## rhombohedral BaTiO3, +1% (0001) biaxial strain
GW (G0W0 from LDA) results
calculated Eg: 4.41 eV
expt.: unstrained BaTiO3 (P4mm): band gap 3.2 eV

## ordered SrZr0.5Ti0.5O3 (Pmm2)
PBE results
crystallographic density Dx: 4.999 g/cc
average nearest-neighbor distance ⟨dNN⟩: 2.094 Å
unit-cell parameter a: 4.060 Å
unit cell dimension b: 8.034 Å
cell parameter along the c axis: 4.179 Å
mean bond length between the Zr site and its 6 nearest neighbours: 2.080 Å

## CrFeCoZn (F-43m)
PBEsol results
remark: doubtful
density of states N(E) averaged over approximately EF ± 0.2 eV: 1.338 states/eV per atom

## InSc3O6 (Cm)
PBE results
atomic volume: 12.6 Å3/atom

## Pt3Ag3SnSb (Pmm2)
PBEsol results
density of states N(E) averaged over approximately EF ± 0.2 eV: 0.423 states/eV per atom

## ordered In0.4Ga0.4Al0.2P (Cm), -1% (010) biaxial strain
PET-OMat-S (machine-learned potential) results
strain energy per atom: 2.059 meV per atom
average in-plane stress (tensile positive): -1.475 GPa

## Ge2SiN4 (Pm)
LDA results
atomic volume: 11.5 Å3/atom

## ordered MgS0.25Se0.25Te0.5 (P4/mmm)
SevenNet-l3i5 (machine-learned potential) results
formation energy per atom: -0.98 eV per atom

## Ru3NiSi4 (R3)
LAK results
density of states N(E) averaged over approximately EF ± 0.2 eV: 0.605 states/eV per atom

## BaPbHf2O6 (Pmm2)
PBEsol results
crystallographic density Dx: 9.255 g/cc
average nearest-neighbor distance ⟨dNN⟩: 2.183 Å
unit-cell parameter a: 4.148 Å
unit cell dimension b: 8.286 Å
cell parameter along the c axis: 4.163 Å
mean bond length between the Hf site and its 6 nearest neighbours: 2.080 Å

## Y4AlN5 (I4/mmm)
PBEsol results
lowest zone-center optical phonon frequency (negative if imaginary): -304.1 cm-1

## YNbO4 (P-4m2), under 1.5 GPa pressure
LDA results
calculated Eg: 1.68 eV
expt.: YNbO4 (C2/c): optical gap 4.4 eV (at an unstated temperature, from Tauc plots of transmittance, on a single crystal)

## InAg3 (Fm-3m)
PET-MAD-S 1.6 (machine-learned potential) results
c11: 72.94 GPa
c12: 75.67 GPa
c44: 52.32 GPa

## GaAl2 (C2/c), at 12 GPa
PBE results
density of states N(E) averaged over approximately EF ± 0.2 eV: 0.351 states/eV per atom

## Ta5Al2C3 (R-3m), +2% (0001) biaxial strain
MACE-MPA-0 (machine-learned potential) results
strain energy per atom: 14.77 meV per atom
average in-plane stress (tensile positive): 8.412 GPa

## NiSi2 (Fm-3m), -1% biaxial strain in the (001) plane
PW91 results
density of states N(E) averaged over approximately EF ± 0.2 eV: 0.292 states/eV per atom
average electron speed at the Fermi level: 6.638 10⁵ m/s